Computed values

Task: estimate the r²SCAN result for Zn<sub>2</sub>BaP<sub>2</sub> (100) [I4/mmm] (slab thickness = 7.9 Å).
Answer: ionization potential 3.9 eV
Measurements on Zn2BaP2 (I4/mmm) find an ionisation energy of 4.9 eV (powder, photoelectron yield spectroscopy).

Task: estimate the MS2 result for the (11-20) surface of GaAlNP [P3m1] (3.5 Å film).
Answer: ionization potential 5.7 eV

Q: What does PBEsol give for the (11-20) surface of CuPt-ordered Ga2AsSb [R3m] (4.2 Å film)?
A: The ionization potential is 5.0 eV.

Q: What does HSE03 give for wolframite-type TaScO<sub>4</sub> (001) (slab thickness = 7.6 Å)?
A: The ionization potential is 7.3 eV.